First-principles data

Q: What does DFT (r2SCAN) give for ordered Sn0.5Ge0.25Si0.25 (R3m) (+3% biaxial strain in the (0001) plane)?
A: The atomic volume is 29.3 Å³ per atom.

Q: What does mBEEF give for Cs2Sr2PBi (P4mm) (+1.5% biaxial strain in the (100) plane)?
A: The atomic volume is 46.3 Å³ per atom.

Task: estimate the DFT (PBEsol) result for MgAl2O4 (Imma).
Answer: atomic volume 9.3 Å³ per atom
As measured, MgAl2O4 (Fd-3m) has a volume of 9.87 Å³/atom (diffraction).

Task: estimate the AM05 result for CaHfSb2 (R3m).
Answer: atomic volume 27.5 Å³ per atom

Task: estimate the r²SCAN+D4 result for Ga3BAs4 (R3m).
Answer: atomic volume 20.2 Å³ per atom

Q: What does DFT (r2SCAN) give for Au3Sn (Pmmn)?
A: The atomic volume is 19.1 Å³ per atom.

Task: estimate the DFT (r2SCAN) result for V2In (I4/mmm).
Answer: atomic volume 15.9 Å³ per atom

Task: estimate the optB88-vdW result for Ga4GeAs2Se (I-42m).
Answer: atomic volume 24.7 Å³ per atom

Q: What does PET-MAD-S 1.6+D3(BJ) (machine-learned potential) give for Rb4AlGa3Si2Ge2 (Imm2) (+1.6% uniaxial strain along [001])?
A: The atomic volume is 29.4 Å³ per atom.

Task: estimate the rigid-ion Morse (force field) result for ordered Sr0.2Ca0.8O (C2/m) (-1.6% biaxial strain in the (001) plane).
Answer: atomic volume 13.9 Å³ per atom

Task: estimate the r²SCAN+SOC result for Zr2Ga (I4/mcm).
Answer: atomic volume 20.4 Å³ per atom
In experiments on it, the volume is 20.39 Å³/atom (diffraction).

Q: What does DFT (PBEsol) give for CaBiSbTiO6 (R3)?
A: The atomic volume is 13.8 Å³ per atom.